{"compound": "β-cobalt", "system": "(111) surface, 15.9 Å thick film", "method": "RPBE", "remark": "doubtful: it includes the strain energy of another functional's geometry", "surface energy [J/m²]": 2.27, "expt.": "Co (Fm-3m): mean surface energy 2.282 J/m² (high temperature, near melting point)"}
{"compound": "chalcopyrite lithium indium telluride", "method": "CHGNet 0.3.0 (machine-learned potential)", "bulk modulus [GPa]": 32}
{"compound": "tetragonal gallium aluminum phosphide (GaAl4P5)", "space_group": "I-4m2", "method": "DFT-HSE06", "calculated electronic band gap [eV]": 2.33}
{"compound": "rhombohedral titanium chromium carbide (TiCrC2)", "space_group": "R-3m", "system": "neutral vacant chromium site, 28-atom supercell, elemental reference states", "method": "PET-OMat-S (machine-learned potential)", "E_f [eV]": 4.40}
{"compound": "SrCaSi", "space_group": "Pnma", "system": "(001) surface, 18.0 Å film", "method": "DFT-PBEsol", "calculated minimum direct band gap [eV]": 0.316}
{"compound": "orthorhombic GdY5 intermetallic", "space_group": "Amm2", "system": "(010) surface, 3.6 Å thick film", "method": "DFT-PBEsol", "net magnetic moment μ [μB per atom]": 1.81}
{"compound": "rhombohedral dibarium nitride", "space_group": "R-3m", "system": "(11-20) surface, 4.0 Å thick film", "method": "r2SCAN+D3(BJ)+SOC", "calculated electronic band gap [eV]": 0.00, "expt.": "bulk Ba2N (R-3m): band gap 0 eV (metallic, no gap)"}
{"compound": "orthorhombic Mg3Se2S", "space_group": "Cmc21", "method": "PET-OMat-S (machine-learned potential)", "ΔH_f [eV atom⁻¹]": -1.31}
{"compound": "orthorhombic hafnium titanium nitride (HfTiN)", "space_group": "Cmmm", "system": "neutral vacant nitrogen site (next to 4 Hf and 2 Ti), supercell size: 24 atoms", "method": "DFT-PBE", "avg. 1NN radial relaxation around the defect (+ outward, − inward) [Å]": 0.025, "maximum atomic displacement in the host lattice [Å]": 0.052}
{"compound": "rhombohedral GaBP2", "space_group": "R3m", "system": "(11-20) surface, 7.1 Å thick film", "method": "DFT-PBEsol", "surface energy [J/m²]": 0.76}
{"compound": "InGa2PAs2", "space_group": "Imm2", "system": "S substituting for As, 25% S", "method": "AM05", "calculated largest gap near E_F [eV]": 0.319, "calculated energy separation between the highest filled and lowest empty states [eV]": 0.000}
{"compound": "monoclinic Bi2Sb2SeTe5", "space_group": "Pm", "system": "sheet, thickness of 2 layers", "method": "PBE+D3(BJ)", "remark": "doubtful", "conduction band minimum below the vacuum level [eV]": 4.59}
{"compound": "MgHg2 intermetallic", "system": "(001) film, ca. 14 Å thick, in the ordered crystal's own setting", "method": "DFT-PBEsol", "a [Å]": 3.302, "unit cell dimension b [Å]": 11.37, "average nearest-neighbour interatomic distance [Å]": 2.914, "vertical distance between the top and bottom atoms [Å]": 12.11}
{"compound": "Sc3InAlGaN6", "space_group": "Cm", "method": "MACE-MPA-0 (machine-learned potential)", "ΔH_f [eV atom⁻¹]": -1.09}
{"compound": "orthorhombic In2PBr", "space_group": "Pmn21", "method": "PBE+D3(BJ)", "volume per atom [Å³ per atom]": 29.2}
{"compound": "tetragonal MnNiAgGa intermetallic", "space_group": "P4mm", "system": "(110) surface, 8.1 Å thick film", "method": "DFT-PBE", "average nearest-neighbour interatomic distance [Å]": 2.523, "extent of the slab's atomic coordinates along the surface normal [Å]": 6.562, "shortest interatomic distance [Å]": 2.342}
{"compound": "beta-lithium aluminum hydride", "system": "neutral aluminum-on-lithium antisite, supercell size: 60 atoms", "method": "HSE06@PBE", "calculated largest gap near E_F [eV]": 2.900, "calculated energy separation between the highest filled and lowest empty states [eV]": 1.596}
{"compound": "trigonal SnPtS2Se2", "space_group": "P3m1", "system": "neutral vacant sulfur site (next to 3 Sn), supercell size: 24 atoms", "method": "HSE06@PBE", "calculated largest gap near E_F [eV]": 0.897, "calculated energy separation between the highest filled and lowest empty states [eV]": 0.897}
{"compound": "In3GaTeSe3", "space_group": "Cm", "system": "sheet, 1 layer", "method": "PBE+D3(BJ)", "ΔH_f [eV atom⁻¹]": -0.36}
{"compound": "rhombohedral La2Hf3CN4", "space_group": "R-3m", "method": "DFT-r2SCAN", "N(E) within ~0.4 eV of E_F [states/eV per atom]": 0.211}
{"compound": "orthorhombic CoNiCu intermetallic", "space_group": "Imm2", "system": "(010) surface, 7.0 Å thick film", "method": "DFT-PBE", "electron work function [eV]": 4.42}
{"compound": "monoclinic Ge2Si7C3", "space_group": "Cm", "method": "DFT (LDA)", "calculated energy separation between the highest filled and lowest empty states [eV]": 0.034}
{"compound": "hexagonal molybdenum mononitride", "space_group": "P63/mmc", "system": "oxygen incorporated on the nitrogen sublattice, with 25% oxygen", "method": "BLYP", "N(E) within ~0.4 eV of E_F [states/eV per atom]": 0.595}
{"compound": "CdHgSSe", "space_group": "P3m1", "method": "PET-MAD-S 1.6 (machine-learned potential)", "ΔH_f [eV atom⁻¹]": -0.50}